Simulation summary

Compound  Symmetry  System  Functional  Remark  Result  experiment
CoNi₅  Cmmm, #65  -  WC  -  magnetic moment per atom 0.83 μ_B/atom  -
Cd₃PbTe₄  P-43m, #215  -  DFT-PBEsol  -  formation enthalpy -0.27 eV atom⁻¹  -
Cu2HgSiSe4  I-42m  -  r²SCAN0  -  computed min. direct gap 1.897 eV  -
C₁₆H₂Br₂F₁₀N₄  P-1, #2  at 2 GPa  r²SCAN+D3(BJ)  -  cell volume per atom 11.0 A^3/atom  C16H2Br2F10N4 (P-1) at ambient pressure: volume 12.45 Å³/atom (100 K, diffraction)
CrScW₄  Cm, #8  at 3 GPa  DFT-PBEsol  -  DOS near E_F (about ±0.2 eV) 0.703 states/eV per atom  -
CCo₃Ga  Pm-3m, #221  -  DFT-PBEsol  without LO-TO splitting  highest optical phonon frequency at Γ 654 cm^-1  -
BiInSSe₂  P3m1, #156  -  rev-vdW-DF2  -  cell volume per atom 26.5 A^3/atom  -
NiV₇  Im-3m, #229  -  DFT-r2SCAN  -  computed band-gap energy 0.00 eV  -
CdOZr₃  Cmcm, #63  -  PET-MAD-S 1.6 (machine-learned potential)  -  cell volume per atom 18.2 A^3/atom  -
Ge₃SSe₃Te₂  P3m1, #156  ε_biax = -2.4% in the (0001) plane  r²SCAN+D3(BJ)  -  lattice strain perpendicular to the (0001) planes 1.492 %  -
TiSe  Pnma  -  vdW-DF3-opt2  doubtful: it includes the strain energy of another functional's geometry  formation enthalpy -1.18 eV atom⁻¹  TiSe (phase not stated): formation enthalpy -1.15 eV/atom (298.15 K, provisional value, uncertainty 42 kJ/mol, phase homogeneity range uncertain, calorimetry)
Cu₂MgS₂SeSiTe  Cm, #8  50% unlike-species pairs, Cm ordering  DFT-PBEsol  -  cell volume per atom 21.3 A^3/atom  -